Hf2 S6 Zr1 (Immm, #71) by WC (remark: doubtful: it includes the strain energy of another functional's geometry) → E_form -1.39 eV per atom
OsSb₂ (osmium diantimonide) (Pnnm, #58) by PET-MAD-S 1.6 (machine-learned potential) → E_form -0.05 eV per atom; vs measured: formation enthalpy = -22.2 kJ/mol (powder, high-temperature direct synthesis calorimetry)
4H-zinc monosulfide, P63mc starting geometry (form 2) by rVV10 (remark: doubtful: it includes the strain energy of another functional's geometry) → E_form -0.92 eV per atom; vs measured: ZnS (cubic, F-43m): formation enthalpy = -205.2 kJ/mol (298 K)
Hg3 Se2 Sn1 Te2 (Pm, #6) by rVV10 → E_form -0.14 eV per atom